DFT results

With AM05, we obtain for CeCuGe (space group P63/mmc) (under biaxial strain of -1.6% in the (0001) plane) a volume of 19.5 Å³/atom. Measurements on unstrained CeCuGe (P63/mmc) find a volume of 20.97 Å³/atom (diffraction).